First-principles data

[r²SCAN] Zr4Nb2CN5 [P3m1], far pair (remark: doubtful): interaction energy of the pair (negative for attraction) = -0.556 eV
[PBEsol] Sc2Pt3Si2 [#55]: volume = 16 Å³ per atom [observed: volume 15.87 Å³/atom (298 K, diffraction)]
[LDA] TiNiCu(110) [#107], slab thickness = 4.3 Å: surface energy = 2.1 J/m²
[PBE] TiBe3 [Immm]: mean distance from Ti to its 12 nearest neighbours = 2.558 Å
[r²SCAN] TaSiC2 [#156], Ga on the Si site (site 2 of 3), substituted fraction x = 1/12: substitution energy = 1.4 eV
[PBEsol] SnSiGe2 [#8]: density = 4.946 g/cm³, mean distance to the nearest neighbour = 2.453 Å, lattice constant a = 7.090 Å, lattice constant b = 12.29 Å, lattice constant c = 6.752 Å, β of the conventional cell = 90.01 °
[PBEsol] Fe2CoO3 [#139]: largest spin moment on one atom = 3.668 μB
[r²SCAN] TiO2 [#180]: formation energy = -3.2 eV per atom [observed: TiO2 (phase not stated): formation enthalpy -938.7 kJ/mol (298 K)]
[PET-OMAD-S (machine-learned potential)] Ag5Cl3Br2 [#71]: elastic Debye temperature = 144.4 K
[r²SCAN] MgCdTe2(11-20) [#160], slab thickness = 11.4 Å: surface energy = 0.3 J/m²
[SCAN] YSc4AlN6 [#12] (remark: doubtful: it includes the strain energy of another functional's geometry): formation energy = -2.0 eV per atom
[PBEsol] CaWO4(001) [#88], slab thickness = 5.8 Å: electron affinity = 3.2 eV
[rev-vdW-DF2] gray selenium (Se): hole mass (harmonic mean over directions) = 0.216 m_e [observed: hole mass 1.4 m_e (trigonal, density-of-states)]
[r²SCAN] Ga2PAs(100) [#31], slab thickness = 7.9 Å: ionization potential = 5.4 eV
[PBE] Pt3Au [C2/c], (001) surface, 4.6 Å film: work function = 5.8 eV
[PBE] In(001) [#64], slab thickness = 10.1 Å: computed band gap = 0.0 eV [observed: bulk In (I4/mmm): band gap 0 eV (a metal, no gap)]